hybrid DFT (HSE06) run on Ca3SiO (Imma, #74), -1% uniaxial strain along [010] finished: cell length a = 6.664 Å, unit-cell edge length b = 9.319 Å, c-axis lattice parameter = 6.692 Å, volumetric mass density = 2.627 g/cm³, ⟨dNN⟩ = 2.502 Å, shortest bond length from Si to its first coordination sphere = 3.090 Å [experimental value: Ca3SiO (Imma): a = 6.668, b = 9.43, c = 6.668 Å (single crystal, 295 K, single-crystal XRD, on the paper's own axes)]
DFT (r2SCAN) run on Ni3S (C2/m, #12), at 10 GPa finished: cell length a = 7.782 Å, unit-cell edge length b = 3.427 Å, c-axis lattice parameter = 6.808 Å, volumetric mass density = 7.812 g/cm³, ⟨dNN⟩ = 2.176 Å, shortest bond length from Ni to its first coordination sphere = 2.146 Å